Calculated properties

Crystal; Symmetry; Theory; Result; lab value
GaTiO3; P1; r²SCAN+U; computed direct band gap 1.42 eV; -
K3GaV2O8; C2; r²SCAN; computed direct band gap 3.80 eV; -
TaSbO4; Pnna; HSE; "computed direct band gap 4.19 eV; computed band-gap energy (incl. SOC) 4.13 eV"; "TaSbO4 (phase not stated): band gap = 3.7 eV (powder); TaSbO4 (Pna21): band gap = 3.7 eV (powder, diffuse reflectance)"
BaSb2(PO4)4; R-3; HSE; "computed direct band gap 3.97 eV; computed band-gap energy (incl. SOC) 3.72 eV"; -
CaBe8C3N2; P-3m1; HSE; computed direct band gap 3.00 eV; -
SnGeO2F4; P-1; r²SCAN+rVV10; computed direct band gap 3.61 eV; -
Na3CaBiO5; C2/m; HSE; "computed direct band gap 3.13 eV; computed band-gap energy (incl. SOC) 3.08 eV"; -
ZnSiN2; Pmc21; HSE; "computed direct band gap 4.23 eV; D_calc 4.91 g/cm^3; formation energy with respect to competing phases 55 meV atom⁻¹"; -